Q: What does PET-MAD-S 1.6 (machine-learned potential) give for monoclinic SnPb3Te4 in C2/m, #12?
A: The volume is 34.5 Å³/atom.

Task: estimate the r²SCAN result for the (11-20) surface of MgLaPd4In2 in R-3m (9.1 Å film).
Answer: work function 4.01 eV

Q: What does r²SCAN give for B20 FeGe in P213?
A: The density of states within about 0.4 eV of the Fermi level is 0.631 states/eV per atom, the spin polarisation near the Fermi level is -44.65 % and the largest spin moment on one atom is 2.272 μB.
Measurements on FeGe (P213) find an ordered moment of 1 μB (cubic B20, for Fe, quoted from earlier work).

Task: estimate the GGA-PBEsol result for Ir substituting for Al in Al in I4/mmm (3.12% Ir).
Answer: density of states within about 0.4 eV of the Fermi level 0.396 states/eV per atom

Task: estimate the r2SCAN-L result for tetragonal ordered Ti5Ta0.5Nb0.5Sb2 in I-42m, #121 (remark: doubtful: it includes the strain energy of another functional's geometry).
Answer: formation energy -0.34 eV/atom

Q: What does GGA-PBEsol give for a Ge dopant on a P site in dittmarite-type KH2CoPO5 (substituted fraction x = 1/4)?
A: The net spin moment of the cell is 13 μB and the largest spin moment on one atom is 2.666 μB.

Task: estimate the HISS+SOC result for ScSbSe2Te in Cm.
Answer: calculated smallest direct gap 1.256 eV

Task: estimate the HSE06 result for P substituting for O (5-fold site) in Ba3V2O8 in R-3m (3.12% P).
Answer: calculated widest gap near the Fermi level 1.688 eV, calculated gap between filled and empty levels 1.688 eV, net spin moment of the cell 1 μB and largest spin moment on one atom 0.423 μB
In experiments on undoped Ba3V2O8 (R-3m), the optical gap is 3.57 eV (powder, diffuse reflectance edge).